DFT results

| Crystal | Space group | System | Method | Remark | Result | measured |
|---|---|---|---|---|---|---|
| K₂BiMoO₄(PO₄) | Ibca | - | r²SCAN | - | clamped-ion dielectric permittivity ε(∞) 3.05; ionic permittivity 11.5; RI 1.75; birefringence δ 0.038; sub-gap reflectivity R 0.074; electronic polarizability α_e 21.0 Å³ per formula unit | - |
| Sc₆Rh₇Al₁₆ | Fm3̄m | - | r²SCAN | - | room-temperature resistivity 94.0 uOhm cm | - |
| Hg₂ZnSe₃ | Cc | - | HSE06 with spin–orbit coupling | - | undoped thermopower S at 300 K with relaxation time inversely proportional to the DOS -764 μV/K; undoped thermopower S at 600 K with relaxation time inversely proportional to the DOS -362 μV/K; undoped thermopower S at 900 K with relaxation time inversely proportional to the DOS -231 μV/K | - |
| ordered TiGe₀.₅Si₀.₅ | Amm2 | - | r²SCAN | - | ω_p (E ∥ a) 2.8 eV; b-axis plasma energy 2.5 eV; ħω_p,c 2.5 eV | - |
| wurtzite CoO | - | - | r2SCAN+U | - | root-mean-square displacement of Co along one axis at 0 K 0.044 Å; root-mean-square displacement of O along one axis at 0 K 0.056 Å | - |
| Mo2S3 | P21/m | - | r²SCAN | - | mean atomic volume 16.7 A^3/atom | volume 16.48 Å³/atom (diffraction) |
| AgCuCdSiSe₄ | I4̄ | at 300 K | r²SCAN | - | median mean free path of heat-carrying phonons 43 nm; median phonon group velocity (heat-carrying modes) 1.7 km s⁻¹; median relaxation time τ of the heat carriers 24 ps | - |
| Ga₃PTe₃ | Cm | - | r2SCAN with spin–orbit coupling | The undoped crystal's own electrons and holes change the coefficient by 10 μV/K or more up to 10¹⁹ per cm³ at 300 K, up to 10²⁰ at 600 K and up to 10²⁰ at 900 K, and the second set's often at heavier doping and lower temperature too. Those values, of which some even have their sign reversed, hang on the gap, and on giving electrons and holes the same relaxation time. r2SCAN usually makes a gap too narrow. HSE06 gives these bands a gap of 0.38 eV | undoped Seebeck coefficient at 300 K -58 μV/K; undoped Seebeck coefficient at 600 K -82 μV/K; undoped Seebeck coefficient at 900 K -88 μV/K | - |